Computed values

[PBE] Ba2YTaO6 in P4/mmm, +1% uniaxial strain along [110]: effective mass of electrons = 0.62 m₀
[WC] rhombohedral B2NP in R3m: effective mass of electrons = 0.40 m₀
[PBE] tetragonal PZT 50/50 in P4mm, -3% strain along the [110] axis, no transverse cell relaxation: effective mass of electrons = 0.80 m₀
[PBE] rhombohedral VNbK6Se8 in R3: effective mass of electrons = 1.32 m₀
[r²SCAN+D4+SOC] AgThCuS3 in Cmcm (remark: doubtful): effective mass of electrons = 1.39 m₀
[r2SCAN] SrAl2ZrO6 in I-42m: effective mass of electrons = 1.24 m₀
[PBE] trigonal AlScYN3 in P3m1: effective mass of electrons = 0.28 m₀
[PBE+D3(BJ)] hexagonal tungsten disulfide in P63/mmc, -1.2% strain applied along the [11-20] axis (remark: doubtful): effective mass of electrons = 0.49 m₀
[PBE] monoclinic InScSi2O7 in C2, -2% (010) biaxial strain: effective mass of electrons = 0.56 m₀
[PBE+D3(BJ)] trigonal Zn3SSe2 in P3m1, -0.5% strain applied along the [1-100] axis: effective mass of electrons = 0.13 m₀
[PBE] trigonal MgCdSSe in P3m1, +1.5% strain applied along the [1-100] axis: effective mass of electrons = 0.16 m₀
[PBEsol] Li7TaO6 in R3 (remark: doubtful: the differences between the cells may be largely numerical noise or rounding): effective mass of electrons = 2.32 m₀
[PBEsol] α-gallium oxide, -0.75% strain applied along the [1-100] axis: effective mass of electrons = 0.23 m₀; vs expt.: Ga2O3 (alpha (corundum, rhombohedral), R-3c): electron mass = 0.316 m_e (film, along c, infrared ellipsometry)
[GFN1-xTB (tight binding)] h-boron nitride, -2% strain applied along the [11-20] axis: effective mass of electrons = 0.71 m₀
[optB88-vdW] Sr2TiSnO6 in I4/m, on the lattice of Sr2HfSnO6: effective mass of electrons = 0.47 m₀
[PBE] monoclinic YScSi2O7 in C2: effective mass of electrons = 2.06 m₀